{"compound": "Al6Ge5", "space_group": "R-3c, No. 167", "system": "point defect Mg_Ge (4-fold site), 1/20 substitution", "method": "SCAN", "remark": "doubtful: it includes the strain energy of another functional's geometry", "ΔE_sub [eV]": 1.74}
{"compound": "AgCu2In2Ni", "space_group": "P3m1, No. 156", "method": "DFT-PBEsol", "E_form [eV atom⁻¹]": -0.01}
{"compound": "Ge4SSe3", "space_group": "P21/m", "system": "sheet, 3 layers", "method": "r²SCAN+rVV10", "ionization energy [eV]": 4.97}
{"compound": "Hf2O8TiZr", "space_group": "P-42m, No. 111", "system": "point defect V_O^{×} (3-fold site), 24-atom supercell, elemental reference states", "method": "MACE-MPA-0 (machine-learned potential)", "formation enthalpy [eV]": 5.19}
{"compound": "Pd3Se", "space_group": "I-4, No. 82", "method": "PET-OMAD-S (machine-learned potential)", "E_form [eV atom⁻¹]": -0.18}
{"compound": "CuAl2-type CuIn2", "method": "r²SCAN+SOC", "mean density of states in a window of roughly ±0.4 eV centred on E_F [states/eV per atom]": 0.327}
{"compound": "Co5IrRh2", "space_group": "C222_1, No. 20", "method": "PET-OMat-S (machine-learned potential)", "E_form [eV atom⁻¹]": 0.05}
{"compound": "Pt3V2Zn(110) slab", "space_group": "P4/mmm, No. 123", "system": "5.8 Å slab", "method": "DFT-PBEsol", "surface energy γ [J m⁻²]": 2.57}
{"compound": "GaIn2Mg3", "system": "slab cut parallel to the (010) plane, ~14 Å thick ({110} of the parent tetragonal lattice), outermost Ga replaced by Al", "method": "DFT-r2SCAN", "remark": "doubtful", "mean density of states in a window of roughly ±0.2 eV centred on E_F [states/eV per atom]": 0.398}
{"compound": "TiNb5C2As2", "space_group": "Amm2", "method": "DFT-PBEsol", "mean density of states in a window of roughly ±0.4 eV centred on E_F [states/eV per atom]": 0.514, "ΔH_mix relative to Nb3CAs (Cmcm) and Ti3CAs (Cmcm) [meV/atom]": -24.88}
{"compound": "PdPt2Se6", "space_group": "P-31m, No. 162", "method": "r²SCAN+rVV10", "mean density of states in a window of roughly ±0.2 eV centred on E_F [states/eV per atom]": 0.238}
{"compound": "Cs2S4Sn2Sr", "space_group": "C2/m, No. 12", "system": "point defect Al_Sn, 1/6 substitution", "method": "r²SCAN+SOC", "calculated widest band gap in the vicinity of the Fermi level [eV]": 0.644, "calculated highest occupied to lowest unoccupied eigenvalue gap [eV]": 0.000}
{"compound": "WB (tungsten monoboride)", "space_group": "C2/c, No. 15", "system": "point defect F_B, 1/14 substitution", "method": "DFT-HSE06", "mean density of states in a window of roughly ±0.4 eV centred on E_F [states/eV per atom]": 0.307}
{"compound": "Cu2I4Zn", "space_group": "P-42m, No. 111", "system": "point defect Hg_Zn, 1/4 substitution", "method": "DFT-HSE06", "calculated widest band gap in the vicinity of the Fermi level [eV]": 2.247, "calculated highest occupied to lowest unoccupied eigenvalue gap [eV]": 2.247, "experiment": "Cu2I4Zn (I-42m): band gap = 3.1 eV (film, optical absorption)"}
{"compound": "CaCu11Si", "space_group": "P-1, No. 2", "system": "point defect Si_Cu^{×} (next to 8 Cu and 2 Si), simulation box of 26 atoms", "method": "vdW-DF2", "mean density of states in a window of roughly ±0.4 eV centred on E_F [states/eV per atom]": 0.319}
{"compound": "Ba3ClInS4", "space_group": "I4/mcm, No. 140", "system": "point defect Cl_S^{×}, simulation box of 36 atoms", "method": "r²SCAN+D3(BJ)", "total spin magnetic moment of the cell [μ_B]": 1, "maximum spin magnetic moment on a single atom [μ_B]": 0.212}
{"compound": "Mg3Ni4Sc", "space_group": "P4/mmm, No. 123", "method": "DFT-PBEsol", "remark": "without LO-TO splitting", "highest-frequency Γ mode without LO–TO splitting [cm^-1]": 340}
{"compound": "CaTiO3", "space_group": "R-3", "system": "(10-11) surface, 4.4 Å film", "method": "r²SCAN+rVV10", "electron affinity [eV]": 1.23}
{"compound": "As2Ga4NP", "space_group": "Amm2, No. 38", "system": "point defect V_As^{×}, simulation box of 32 atoms", "method": "DFT-r2SCAN", "mean radial displacement of the defect's first coordination shell (positive outward) [Å]": -0.257, "largest host-atom relaxation distance [Å]": 0.658}
{"compound": "Ag2Al(010) slab", "space_group": "Cm, No. 8", "system": "7.3 Å slab", "method": "HISS", "remark": "doubtful: it includes the strain energy of another functional's geometry", "surface energy γ [J m⁻²]": 1.01}
{"compound": "InSe4Sn2", "space_group": "I-42d, No. 122", "method": "DFT-HSE06", "remark": "doubtful: it includes the strain energy of another functional's geometry", "E_form [eV atom⁻¹]": -0.43}
{"compound": "ZrSnTe2S2", "system": "sheet", "method": "DFT-HSE06", "remark": "doubtful: this k-mesh is coarse for a metal", "E_vac − E_F [eV]": 5.50}
{"compound": "SSe7Sn3Ti", "space_group": "P3m1, No. 156", "system": "point defect Sc_Ti, 1/4 substitution", "method": "DFT (LDA)", "remark": "doubtful: the moment doesn't fit the electron count, so bands are partly filled on this k-mesh", "total spin magnetic moment of the cell [μ_B]": 0.556, "maximum spin magnetic moment on a single atom [μ_B]": 0.041}
{"compound": "AgInGa2", "space_group": "P4/mmm", "system": "Au substituting for Ag, 1 in 8", "method": "DFT-r2SCAN", "ΔE_sub [eV]": -0.42}
{"compound": "AuCu2In4", "space_group": "C2/m, No. 12", "method": "DFT (LDA)", "remark": "without LO-TO splitting", "highest-frequency Γ mode without LO–TO splitting [cm^-1]": 210}
{"compound": "CrV11(010) slab", "space_group": "Cmmm, No. 65", "system": "6.3 Å slab", "method": "DFT-HSE06", "calculated VBM–CBM gap [eV]": 0.00}
{"compound": "Ir3RhSr2", "space_group": "R-3m, No. 166", "method": "DFT-PBEsol", "mean density of states in a window of roughly ±0.4 eV centred on E_F [states/eV per atom]": 1.018}
{"compound": "laurionite-type HIOPb(010) slab", "system": "8.3 Å slab", "method": "DFT-r2SCAN", "electron affinity [eV]": 2.25}
{"compound": "Hf5Ge3", "space_group": "P63/mcm", "system": "Sb substituting for Ge, 1 in 12", "method": "DFT-r2SCAN", "lattice parameter a [Å]": 7.991, "lattice constant c [Å]": 5.548, "⟨d_NN⟩ (dopant site, 11-fold coordination) [Å]": 2.980, "volume change per atom [%]": 1.234}
{"compound": "HfN4TiV2(11-20) slab", "space_group": "R3m, No. 160", "system": "6.0 Å slab", "method": "MGGAC", "mean density of states in a window of roughly ±0.2 eV centred on E_F [states/eV per atom]": 0.542}
{"compound": "triple perovskite barium cobalt tantalate", "system": "point defect V_Ba^{×} (site 1 of 2), simulation box of 30 atoms", "method": "DFT-PBEsol", "mean density of states in a window of roughly ±0.4 eV centred on E_F [states/eV per atom]": 0.234, "DOS spin polarization near E_F [%]": -88.68, "total spin magnetic moment of the cell [μ_B]": 8, "maximum spin magnetic moment on a single atom [μ_B]": 2.818}
{"compound": "PdTaTe2", "space_group": "P2_1/c, No. 14", "system": "2D sheet, 1-layer-thick film", "method": "r²SCAN+D3(BJ)", "mean density of states in a window of roughly ±0.2 eV centred on E_F [states/eV per atom]": 0.437}